First-principles data

hexagonal Y2LuScO6 in P-6m2, nitrogen substituting for oxygen (N_{O}) (next to 3 Lu), substituted fraction x = 1/18
functional: r2SCAN meta-GGA
net spin moment of the cell: 1 μB
largest spin moment on one atom: 0.634 μB

orthorhombic BaAuGe2 in Cmcm
functional: r2SCAN meta-GGA
lattice constant a: 4.810 Å
lattice constant b: 18.36 Å
lattice constant c: 4.475 Å
density: 8.062 g/cm³
mean distance to the nearest neighbour: 2.811 Å
shortest distance between two atoms: 2.603 Å

trigonal strontium zinc oxide in P3_121, (10-10)-oriented surface, film thickness 11.4 Å
functional: HISS
ionization energy: 5.79 eV

orthorhombic TiAl2 in Cmmm
functional: r2SCAN meta-GGA
lattice constant a: 3.915 Å
lattice constant b: 12.09 Å
lattice constant c: 3.981 Å
measured: a = 3.959, b = 12.094, c = 4.032 Å (diffraction, on the paper's own axes)

tetragonal Zr2TaSi2 in P4/mbm
functional: r2SCAN+SOC
remark: doubtful: the average over energy may be far from the value at the Fermi level itself, and can even change the other way
density of states within about 0.4 eV of the Fermi level: 0.447 states/eV per atom

tetragonal MnIrPt2 in P4/mmm
functional: DFT-LDA
density of states within about 0.4 eV of the Fermi level: 0.944 states/eV per atom
largest spin moment on one atom: 3.461 μB

orthorhombic Ti4SnN2O in Amm2
functional: PBEsol+DMFT
largest lasting moment of a d shell in the paramagnet: 0.130 μB
largest instantaneous moment of a d shell: 1.555 μB
mass enhancement of the quasiparticles: 1.222

cubic copper aluminate in Fd-3m, iridium substituting for aluminum (Ir_{Al}), doped with 25% iridium
functional: r2SCAN+D3(BJ)
spin polarisation near the Fermi level: -79.33 %
net spin moment of the cell: 2 μB
largest spin moment on one atom: 0.520 μB